Computed values

* LaYRhGe (space group Amm2): optB86b-vdW near-Fermi-level density of states (DOS, window half-width ≈ 0.2 eV) 0.749 states/eV per atom, average Fermi velocity 2.932 10⁵ m/s
* CrB-type YGe (space group Cmcm), +1.2% shear strain between [010] and [100]: HSE06 hybrid DFT near-Fermi-level density of states (DOS, window half-width ≈ 0.2 eV) 0.393 states/eV per atom, average Fermi velocity 5.738 10⁵ m/s, energy relative to the unstrained structure 0.526 meV/atom, shearing stress (τ) 0.624 GPa
* Al2LuSi2 (space group P-3m1, #164), +1.6% isotropic strain within the (0001) plane: rev-vdW-DF2 near-Fermi-level density of states (DOS, window half-width ≈ 0.2 eV) 0.277 states/eV per atom, energy relative to the unstrained structure 3.480 meV/atom, average in-plane stress (tensile positive) 2.205 GPa
* AlLa3O (space group Pm-3m, #221), applied [110]–[001] shear of +3.38%: HSE06 hybrid DFT near-Fermi-level density of states (DOS, window half-width ≈ 0.2 eV) 0.456 states/eV per atom, energy relative to the unstrained structure 3.078 meV/atom, shearing stress (τ) 1.249 GPa
* CSc3Si (space group Pm-3m, #221): OFR2 near-Fermi-level density of states (DOS, window half-width ≈ 0.2 eV) 0.457 states/eV per atom
* Hf2NbZn (space group P4/mmm, #123): r2SCAN meta-GGA near-Fermi-level density of states (DOS, window half-width ≈ 0.2 eV) 1.091 states/eV per atom, average Fermi velocity 3.637 10⁵ m/s, direction-averaged Drude plasma frequency 5.077 eV, basal-plane Drude plasma energy ħω_p 5.691 eV, bulk resistivity × MFP, directional mean 8.791 10⁻¹⁶ Ω m², product of resistivity and electron mean free path in the ab plane 7.030 10⁻¹⁶ Ω m²
* Cu2Ge2Y (space group I4/mmm, #139): r2SCAN meta-GGA near-Fermi-level density of states (DOS, window half-width ≈ 0.2 eV) 0.216 states/eV per atom, direction-averaged Drude plasma frequency 4.757 eV, basal-plane Drude plasma energy ħω_p 4.917 eV, unscreened plasma frequency along c 4.420 eV, bulk resistivity × MFP, directional mean 17.52 10⁻¹⁶ Ω m², product of resistivity and electron mean free path in the ab plane 17.75 10⁻¹⁶ Ω m²
* MnIr7 (space group Fm-3m): PBEsol+SOC (remark: not the ground state) near-Fermi-level density of states (DOS, window half-width ≈ 0.2 eV) 0.993 states/eV per atom, max. atomic spin moment ms 2.728 μB, largest absolute orbital contribution to an atom's magnetic moment 0.133 μB
* AlTe (space group Fm-3m, #225): mTASK near-Fermi-level density of states (DOS, window half-width ≈ 0.2 eV) 0.389 states/eV per atom, average Fermi velocity 10.89 10⁵ m/s
* AuGeLa (space group P-6m2, #187): optPBE-vdW near-Fermi-level density of states (DOS, window half-width ≈ 0.2 eV) 0.683 states/eV per atom, average Fermi velocity 2.982 10⁵ m/s
* Nb2RuTaW2 (space group Cmmm, #65): HSE06 hybrid DFT near-Fermi-level density of states (DOS, window half-width ≈ 0.2 eV) 0.609 states/eV per atom
* MoN (space group P6_3/mmc, #194), +0.75% uniaxial deformation along [0001]: DFT (PBEsol) near-Fermi-level density of states (DOS, window half-width ≈ 0.2 eV) 0.378 states/eV per atom, energy relative to the unstrained structure 1.234 meV/atom, stress along the uniaxial loading direction (positive for tension) 5.381 GPa
* Ga2NiRh3 (space group P-3m1, #164), applied [0001]–[11-20] shear of +2.25%: LDA (VWN) near-Fermi-level density of states (DOS, window half-width ≈ 0.2 eV) 1.093 states/eV per atom, max. atomic spin moment ms 0.000 μB
* AgMgPdY (space group F-43m, #216): DFT (PBEsol) near-Fermi-level density of states (DOS, window half-width ≈ 0.2 eV) 0.625 states/eV per atom, average Fermi velocity 6.178 10⁵ m/s, GH 20.52 GPa, VRH Young's modulus 57.03 GPa, direction-averaged Drude plasma frequency 6.030 eV, bulk resistivity × MFP, directional mean 9.292 10⁻¹⁶ Ω m²
* Mg2RuSc2 (space group I4/mmm, #139): HSE06 hybrid DFT near-Fermi-level density of states (DOS, window half-width ≈ 0.2 eV) 0.369 states/eV per atom
* Mg3PtZn2 (space group P4/mmm, #123): r2SCAN meta-GGA near-Fermi-level density of states (DOS, window half-width ≈ 0.2 eV) 0.269 states/eV per atom, direction-averaged Drude plasma frequency 7.058 eV, basal-plane Drude plasma energy ħω_p 7.587 eV, unscreened plasma frequency along c 5.861 eV, bulk resistivity × MFP, directional mean 11.27 10⁻¹⁶ Ω m², product of resistivity and electron mean free path in the ab plane 10.08 10⁻¹⁶ Ω m²
* D019 Fe3Sn (space group P63/mmc), -2.4% biaxial strain in the (0001) plane: r²SCAN+SOC near-Fermi-level density of states (DOS, window half-width ≈ 0.2 eV) 0.515 states/eV per atom, max. atomic spin moment ms 2.700 μB, largest absolute orbital contribution to an atom's magnetic moment 0.059 μB [observed: unstrained Fe3Sn (P63/mmc): ordered moment 2.27 μB (single crystal, for Fe, 2 K, SQUID saturation magnetisation per Fe)]
* Sn3Ge5 (space group Cm), +1% biaxial strain in the (001) plane: rSCAN near-Fermi-level density of states (DOS, window half-width ≈ 0.2 eV) 0.044 states/eV per atom
* CoCuW (space group Imm2, #44), using the WCoPt cell parameters: r2SCAN meta-GGA near-Fermi-level density of states (DOS, window half-width ≈ 0.2 eV) 0.708 states/eV per atom, average Fermi velocity 3.283 10⁵ m/s
* AuGa2Mg4Pt3 (space group C2, #5), +2% isotropic strain within the (001) plane: optB86b-vdW near-Fermi-level density of states (DOS, window half-width ≈ 0.2 eV) 0.310 states/eV per atom
* CaCoGe2Mn (space group I-4m2, #119), under biaxial strain of +1.5% in the (001) plane, other dimensions fixed: r2SCAN meta-GGA near-Fermi-level density of states (DOS, window half-width ≈ 0.2 eV) 0.704 states/eV per atom, spin polarisation of the electronic states near the Fermi level -29.48 %, max. atomic spin moment ms 3.609 μB, energy relative to the unstrained structure 9.019 meV/atom, average in-plane stress (tensile positive) 2.608 GPa
* AlAsGa3N3 (space group P3m1, #156): optB86b-vdW near-Fermi-level density of states (DOS, window half-width ≈ 0.2 eV) 0.129 states/eV per atom
* TiW3 (space group Immm, #71): OFR2 near-Fermi-level density of states (DOS, window half-width ≈ 0.2 eV) 0.737 states/eV per atom, average Fermi velocity 4.423 10⁵ m/s
* C3GeSi4 (space group P-43m, #215), at 4 GPa: WC near-Fermi-level density of states (DOS, window half-width ≈ 0.2 eV) 0.150 states/eV per atom